DFT results

Formula, Symmetry, Functional, Result, experiment
CuCl4, P21/c, r2SCAN+rVV10, formation energy -0.51 eV/atom, -
RbAu, Pm-3m, HSEsol, volume 33.5 Å³/atom, volume = 34.64 Å³/atom (diffraction)